Calculated properties

Formula	Symmetry	System	Method	Result	expt.
Mo$_{5}$Ta$_{3}$	Immm	-	linear response in r²SCAN	λ$_{ep}$ 0.21	-
FeGa$_{2}$Mn	I4/mmm	(112) slab	r²SCAN+rVV10	surface energy γ 1.50 J/m2	-
F$_{8}$Mn$_{3}$Tl$_{2}$	C2/m	-	r²SCAN+U	cell volume per atom 17.7 Å^3/atom	-
La5CoGa2	Pbam	-	r²SCAN with the coupling to phonons	r2SCAN Sommerfeld coefficient 29.92 mJ/(mol K²)	-
chalcopyrite zinc silicon arsenide	-	temperature: 300	HSE06	largest principal value of the lattice thermal conductivity tensor at room temperature (HSE06, phonon BTE) 21.18 W/m·K; average isotopically pure lattice thermal conductivity at room temperature (BTE, HSE06) 21.84 W/m·K; 4ph share of the total scattering rate of heat-carrying phonons at room temperature (HSE06 phonon BTE) 9.3 %; Λ$_{50}$ at room temperature (phonon BTE, HSE06) 268.2 nm; HSE06 lattice thermal conductivity in the a direction at room temperature from the phonon BTE 21.18 W/m·K; phononic thermal conductivity κ$_{ph}$ parallel to the crystallographic b axis at room temperature from the BTE at the HSE06 level 21.18 W/m·K	thermal conductivity = 14 W/(m K) (300 K)
La$_{2}$W$_{3}$O$_{12}$ (lanthanum(III) tungstate)	C2/c	-	r²SCAN	shear modulus G 30 GPa; Young modulus 78 GPa	-
HfGeTe3	Pnma	-	HSE06+D3	theoretical band-gap energy 0.53 eV	-
Zn3In2Se6	R3	-	AMSET without the carriers' screening of phonons (r²SCAN's bands fitted to HSE06's, with spin-orbit coupling)	POP share of the total hole scattering rate at 900 K (pure crystal) 94 %; p-type power factor anisotropy at 900 K (AMSET, best-axis peak over worst-axis value at the same doping) 1.7; doping-optimised p-type AMSET power factor along the most favourable axis at 900 K 8.4 μW/(cm K²); AMSET-predicted p-type electrical conductivity at a carrier density of 10¹⁹ cm⁻³ and T = 900 K 6 S/cm; AMSET-calculated mobility at 900 K for a hole concentration of 10¹⁹ cm⁻³ 4 cm² V⁻¹ s⁻¹	-